As measured, Mg2Si (Fm-3m) has a volume of 21.22 Å³/atom (diffraction). At the GGA-PBEsol level, Mg$_2$Si (magnesium silicide) (P$\bar{6}$2m) shows an atomic volume of 19.3 Å3/atom.
According to rev-vdW-DF2, HfTiPd$_2$W$_2$ (Imm2) (uniaxial strain ε = +2.25% along [010]) has an atomic volume of 17.1 Å3/atom.
At the HSE06 level, Sn$_3$Si$_2$Ge (Imm2) ((001) biaxial strain, ε = -0.5%) shows an atomic volume of 27.3 Å3/atom.
According to r²SCAN+D3(BJ), VSeBr (P2$_1$/m) (at 2 GPa) has an atomic volume of 21.7 Å3/atom.
At the SCAN level, Mg$_3$In$_2$ (P$\bar{3}$m1) shows an atomic volume of 24.6 Å3/atom.
As measured, unstrained FeSi2 (P4/mmm) has a volume of 12.88 Å³/atom (diffraction). At the GGA-PBEsol level, FeSi$_2$ (iron disilicide) (P4/mmm) (uniaxial strain ε = +2% along [001]) shows an atomic volume of 12.5 Å3/atom.
According to LDA, Zn$_3$Al (P$\bar{6}$m2) has an atomic volume of 14.4 Å3/atom.
At the r²SCAN level, Ta$_3$VMo$_2$ (P4/mmm) shows an atomic volume of 16.3 Å3/atom.
Experiment gives Cu2ZnSiS4 (Pmn21) a volume of 18.26 Å³/atom (296 K, diffraction). According to r²SCAN, stannite copper zinc silicon sulfide has an atomic volume of 17.9 Å3/atom.
At the LDA level, LaPd$_2$Au (P4/mmm) shows an atomic volume of 18.4 Å3/atom.
At the MACE-MPA-0 (machine-learned potential) level, TlInSeCl$_6$ (I$\bar{4}$) (uniaxial strain ε = -0.8% along [001]) shows an atomic volume of 29.7 Å3/atom.
In experiments on unstrained CaAl2O4 (P21/c), the volume is 12.76 Å³/atom (diffraction). At the PET-OMat-S (machine-learned potential) level, CaAl$_2$O$_4$ (monocalcium aluminate) (P2$_1$/m) (uniaxial strain ε = +1.2% along [100]) shows an atomic volume of 10.7 Å3/atom.
Experimentally, ZnTe (F-43m) has a volume of 28.08 Å³/atom (diffraction). At the r²SCAN+D3(BJ)-ATM level, ZnTe (zinc telluride) shows an atomic volume of 28.2 Å3/atom.
According to LDA, Ca$_3$MgSe$_4$ (Imm2) has an atomic volume of 28.3 Å3/atom.
At the GGA-PBEsol level, FeCo$_4$Mn (P6/mmm) (uniaxial strain ε = -2.4% along [0001]) (remark: doubtful) shows an atomic volume of 10.4 Å3/atom.
According to HISS, Sr$_6$Cu$_2$AuBi$_3$ (Immm) has an atomic volume of 31.8 Å3/atom.
At the HSE06 level, Ca$_3$As$_2$P (P$\bar{6}$2m) shows an atomic volume of 25.6 Å3/atom.
According to HSE12s, SrCuO$_2$ (Cmcm) has an atomic volume of 14.1 Å3/atom.
At the SCAN level, NbGe$_2$ (niobium digermanide) (I4/mmm) shows an atomic volume of 16.0 Å3/atom.
According to MS0, stannite Cu$_2$CdGeTe$_4$ has an atomic volume of 28.0 Å3/atom.
According to MACE-MPA-0 (machine-learned potential), RuNi$_3$Si$_2$ (P4mm) has an atomic volume of 11.8 Å3/atom.
According to HSE06, Li2ScBS4 (I-4) has an atomic volume of 18.9 Å3/atom.
Experiment gives VIr (P4/mmm) a volume of 14.00 Å³/atom (diffraction). According to PET-OMAD-S (machine-learned potential), VIr (P2$_1$/m) (remark: doubtful) has an atomic volume of 13.4 Å3/atom.
At the r²SCAN+D3(BJ)-ATM level, Cu$_2$Ga$_2$SeS$_3$ (C2) shows an atomic volume of 19.1 Å3/atom.
According to GGA-PBEsol, Heusler TiRu$_2$Sn (Fm$\bar{3}$m) has an atomic volume of 15.1 Å3/atom.
At the r²SCAN level, NaLi$_2$BiBr$_6$ (R$\bar{3}$) ((0001) biaxial strain, ε = +0.75%) shows an atomic volume of 29.5 Å3/atom.
At the BEEF-vdW level, Mg$_4$NiCu (I422) shows an atomic volume of 17.9 Å3/atom.
At the MACE-MPA-0 (machine-learned potential) level, Ba$_3$Mg$_3$Pd$_3$ZnCd$_2$ (Cm) shows an atomic volume of 28.5 Å3/atom.
According to MACE-MPA-0 (machine-learned potential), CuPS$_3$ (P4$_2$/mnm) (at 8 GPa) has an atomic volume of 17.4 Å3/atom.
At the r²SCAN level, ordered Hg$_{0.75}$Zn$_{0.25}$Se (R3m) ((11$\bar{2}$0) biaxial strain, ε = +2%) shows an atomic volume of 28.3 Å3/atom.
At the GGA-PBEsol level, Ca2HgNSb (P4/mmm) shows an atomic volume of 21.2 Å3/atom.
At the GGA-PBEsol level, Cd$_3$PClI$_2$ (Pm) shows an atomic volume of 33.8 Å3/atom.